Crystal  Space group  Case  Method  Result  experimental value
orthorhombic NiCu<sub>3</sub>  Pnma  -  r2SCAN  unscreened intraband plasma energy 5.38 eV; smallest principal Drude plasma energy ħω_p 5.23 eV; plasmonic quality factor −ε<sub>1</sub>/ε<sub>2</sub> at 633 nm 0.63; α<sub>s</sub> (opaque sample) 31 %; light transmittance τ<sub>v</sub> of a 10 nm layer 24 %; hyperbolic spectral bandwidth Δ(ħω) 0.00 eV  -
tetragonal Li<sub>2</sub>MnTiO<sub>4</sub>  I-4m2  -  r2SCAN+U shifted to the HSE06 gap  refractive index perpendicular to the c axis at 589 nm 2.48; refractive index n in the crystallographic c direction at λ = 589 nm 2.55  -
tetragonal Fe<sub>4</sub>Rh<sub>15</sub>Ir  P4/mmm  -  r2SCAN  number of 3d electrons per iron atom in filled states 6.4; centroid of the occupied Fe 3d PDOS (E<sub>F</sub> = 0) -3.69 eV; number of 4d electrons per rhodium atom in filled states 8.2; centroid of the occupied Rh 4d PDOS (E<sub>F</sub> = 0) -2.96 eV; number of 5d electrons per iridium atom in filled states 7.8; centroid of the occupied Ir 5d PDOS (E<sub>F</sub> = 0) -3.73 eV  -
monoclinic IrSiSe  P2<sub>1</sub>/c  -  r2SCAN  second-order elastic constant C<sub>11</sub> 264 GPa; second-order elastic constant C<sub>12</sub> 85.0 GPa; second-order elastic constant C<sub>13</sub> 92.6 GPa; second-order elastic constant C<sub>22</sub> 344 GPa; second-order elastic constant C<sub>23</sub> 85.9 GPa; second-order elastic constant C<sub>33</sub> 288 GPa  -
tetragonal MoFeNi<sub>2</sub>  I-4m2  -  r2SCAN  ΔE<sub>f</sub> 0.1 eV atom⁻¹  -
SbP5O15  P21/m  -  r2SCAN+rVV10  ⟨q<sub>Bader</sub>⟩(Sb) 3.27 e; ⟨q<sub>Bader</sub>⟩(P) 3.86 e; ⟨q<sub>Bader</sub>⟩(O) -1.51 e  -
tetragonal CaRuIrP<sub>2</sub>  I-4m2  -  r2SCAN  mean Bader basin volume V<sub>Bader</sub> of Ca 12.3 Å^3; mean Bader basin volume V<sub>Bader</sub> of Ru 16.4 Å^3; mean Bader basin volume V<sub>Bader</sub> of Ir 19.0 Å^3; mean Bader basin volume V<sub>Bader</sub> of P 15.9 Å^3  -
monoclinic BaCeSe<sub>4</sub>  C2/m  -  r2SCAN+rVV10  electric field gradient V<sub>zz</sub> at Ba 4.20 ×10²¹ V/m²; (V<sub>xx</sub> − V<sub>yy</sub>)/V<sub>zz</sub> at the Ba site 0.93; unsigned quadrupole coupling constant (QCC) of Ba 24.0 MHz; highest ν<sub>NQR</sub>(Ba) 13.6 MHz  -
tetragonal ScNiPt<sub>2</sub>  P4/mmm  -  r2SCAN  real part of the dielectric function at 633 nm 10; imaginary permittivity ε″ at 633 nm 33  -
orthorhombic La<sub>3</sub>Pd<sub>2</sub>Cu<sub>3</sub>  Cmcm  -  r2SCAN  ⟨q<sub>Bader</sub>⟩(La) 1.44 e; ⟨q<sub>Bader</sub>⟩(Pd) -1.15 e; ⟨q<sub>Bader</sub>⟩(Cu) -0.67 e  -
monoclinic TlPbO<sub>2</sub>Br  P2<sub>1</sub>/m  -  r2SCAN+rVV10 shifted to the HSE06 gap  calculated onset energy in excess of the band gap E<sub>g</sub> 0.11 eV; photon energy hν at the 10 per micron onset of direct absorption 2.96 eV; direct contribution to the absorption coefficient at 589 nm 0.86 per μm; theoretical maximum power conversion efficiency of a 0.5 μm thick solar cell from direct absorption 19.1 %  -
rhombohedral NiMoF<sub>6</sub>  R-3  -  r2SCAN+U  m<sub>e</sub>* in the ab plane 36 m0; m<sub>e</sub>* along c 23 m0  -
rhombohedral Sc<sub>4</sub>Au<sub>3</sub>Ge  R-3m  -  r2SCAN  unscreened intraband plasma energy 3.60 eV; lowest plasmon energy 13.34 eV; α<sub>s</sub> (opaque sample) 48 %; light transmittance τ<sub>v</sub> of a 10 nm layer 38 %; hyperbolic spectral bandwidth Δ(ħω) 0.00 eV; mean imaginary part of the interband dielectric function from 800 to 2500 nm 26  -
monoclinic La<sub>3</sub>Mg<sub>2</sub>Ge<sub>4</sub>  C2/m  -  r2SCAN  absorption cross section per unit volume of a small sphere in water from 400 to 700 nm 12 μm²/μm³; absorption cross section per unit volume of a small sphere in water from 700 to 1350 nm 4.5 μm²/μm³  -
orthorhombic SrSn<sub>2</sub>Se<sub>4</sub>  Cmcm  119Sn Mössbauer resonance  r2SCAN+rVV10  Sn Mössbauer shift δ (w.r.t. CaSnO<sub>3</sub> or SnO<sub>2</sub>) 2.59 mm/s; quadrupole splitting (QS) at the Sn site 0.64 mm/s; electric field gradient V<sub>zz</sub> at Sn -7.77 ×10²¹ V/m²; (V<sub>xx</sub> − V<sub>yy</sub>)/V<sub>zz</sub> at the Sn site 0.05  -
monoclinic Na<sub>2</sub>SmYTe<sub>4</sub>  P2/m  -  r2SCAN+rVV10  ΔE<sub>f</sub> -1.6 eV atom⁻¹  -
tetragonal MnFeIr<sub>4</sub>Ga<sub>2</sub>  P4/mmm  -  r2SCAN  N(E<sub>F</sub>) with SOC 0.22 per eV per atom  -
trigonal Bi<sub>4</sub>As<sub>2</sub>Se<sub>3</sub>  P-3m1  -  GW (G0W0 from r2SCAN)  calculated minimum vertical gap between the valence and conduction bands 0.60 eV; QP renormalization factor Z<sub>VBM</sub> 0.75; quasiparticle residue at the bottom of the conduction band 0.78  -
hexagonal Gd<sub>3</sub>Mg<sub>3</sub>CuGa<sub>2</sub>  P-62m  -  r2SCAN  orbital-resolved DOS at E<sub>F</sub> for Gd 5d (eV⁻¹ per Gd atom) 0.64; orbital-resolved DOS at E<sub>F</sub> for Gd 4f (eV⁻¹ per Gd atom) 0.023; orbital-resolved DOS at E<sub>F</sub> for Cu 3d (eV⁻¹ per Cu atom) 0.034; orbital-resolved DOS at E<sub>F</sub> for Ga 4s (eV⁻¹ per Ga atom) 0.010; orbital-resolved DOS at E<sub>F</sub> for Ga 4p (eV⁻¹ per Ga atom) 0.41  -
rhombohedral K<sub>3</sub>Ag<sub>3</sub>ZnF<sub>8</sub>  R-3m  -  r2SCAN  number of 2p electrons per fluorine atom in filled states 5.8; DOS-weighted average of E − E<sub>VBM</sub> over occupied F 2p states -3.30 eV  -
monoclinic TiTaS<sub>4</sub>  C2/m  -  r2SCAN+rVV10  worst-axis ρ<sub>0λ</sub> 150 ×10⁻¹⁶ Ω m²  -
orthorhombic InBO<sub>3</sub> (indium orthoborate)  Pnma  -  r2SCAN  number of 2p electrons per oxygen atom in filled states 4.9; DOS-weighted average of E − E<sub>VBM</sub> over occupied O 2p states -2.86 eV  -
tetragonal V<sub>2</sub>MoGe  P4<sub>2</sub>/mmc  -  r2SCAN  worst-axis ρ<sub>0λ</sub> 29.2 ×10⁻¹⁶ Ω m²  -
Li6RuH8  Fm-3m  -  r2SCAN  convex hull distance ΔE<sub>hull</sub> 13 meV per atom; energy of cohesion 2.77 eV atom⁻¹; density ρ 1.99 g/cm³  -
AgGaTe2  P-4m2  -  HSE06  calculated minimum vertical gap between the valence and conduction bands 0.55 eV; calculated band-gap energy (incl. SOC) 0.31 eV; calculated spin-orbit-corrected direct band-gap energy 0.31 eV  AgGaTe2 (I-42d): band gap 1.32 eV; AgGaTe2 (chalcopyrite, I-42d): band gap 1.32 eV (direct)
monoclinic RbLiZnH<sub>4</sub>  P2<sub>1</sub>/m  -  r2SCAN  mean Bader basin volume V<sub>Bader</sub> of Rb 27.9 Å^3; mean Bader basin volume V<sub>Bader</sub> of Li 3.9 Å^3; mean Bader basin volume V<sub>Bader</sub> of Zn 16.5 Å^3; mean Bader basin volume V<sub>Bader</sub> of H 12.8 Å^3  -
tetragonal Y<sub>2</sub>MgCo<sub>2</sub>  P4/mbm  -  r2SCAN  interband contribution to ε<sub>2</sub> at 0.5 eV 54; interband contribution to ε<sub>2</sub> at 0.75 eV 50; interband contribution to ε<sub>2</sub> at 1 eV 41; interband contribution to ε<sub>2</sub> at 1.25 eV 40; interband contribution to ε<sub>2</sub> at 1.5 eV 27; interband contribution to ε<sub>2</sub> at 2 eV 20  -
orthorhombic Hf<sub>2</sub>ZnGe<sub>4</sub>  Cmcm  -  r2SCAN  worst-axis ρ<sub>0λ</sub> 90.7 ×10⁻¹⁶ Ω m²  -
triclinic PdPt<sub>2</sub>Te<sub>2</sub>  P-1  -  r2SCAN  ΔE<sub>f</sub> -0.2 eV atom⁻¹  -
orthorhombic Ca<sub>2</sub>IrSi  Amm2  193Ir Mössbauer resonance  r2SCAN  Ir isomer shift δ (vs. Ir metal) 1.51 mm/s  -
RhPdCuZn  F-43m  -  r2SCAN  calculated bandgap energy 0.0 eV  -
CsSrFe2Br8  P-1  -  r2SCAN+U+rVV10  magnetic moment 0.0 μB per atom  -